Compound & Symmetry & System & observed & Functional & Remark & Computed energy gap [eV] \\
\hline
ordered GeSe$_{0.75}$Te$_{0.25}$ & Cmmm, orthorhombic & - & - & TASK & doubtful: so small a gap may close between the k-points & 0.0 \\
Sr2PCl & R-3m & on the lattice of Ba2PCl & - & GLLB-SC & - & 3.9 \\
Pb3CaTe4 & Cmmm & - & - & evGW0@r2SCAN & - & 1.3 \\
SrPb2O2F2 & C2/m & - & - & mTASK & - & 4.2 \\
Al$_{2}$GeTe & I$\bar{4}$2d, tetragonal & applied [100]–[001] shear of +2.25% & - & r2SCAN meta-GGA & - & 1.3 \\
germanium ditelluride (GeTe$_{2}$) & I4/mmm, tetragonal & - & GeTe2 (phase not stated): optical gap = 0.81 eV (film, annealed at 160 °C, partly crystallised, Tauc plot) & HSE06 hybrid DFT & - & 0.0 \\
Ge$_{3}$PbSi$_{3}$Sn & Pm, monoclinic & +1.6% isotropic strain within the (001) plane & - & PBEsol0 & - & 0.8 \\
2H delafossite silver aluminate & - & - & AgAlO2 (Pna21): band gap = 2.8 eV (powder) & B3PW91 & - & 3.2 \\
SnTi2CGe2 & I-4m2 & - & - & HSE06 hybrid DFT & doubtful: it relaxed to a cell whose proportions differ from the given one's by over 8% & 0.0 \\
ClLaPbS$_{2}$ & P2$_{1}$/m, monoclinic & - & - & HSE12 & - & 2.7 \\
AgGaSe2 & P-4m2 & - & AgGaSe2 (chalcopyrite, I-42d): band gap = 1.83 eV (300 K) & vdW-DF3-opt2 & - & 0.0 \\
Hf2ZrSiO8 & I-42m & - & - & DFT (PBEsol) & - & 4.2 \\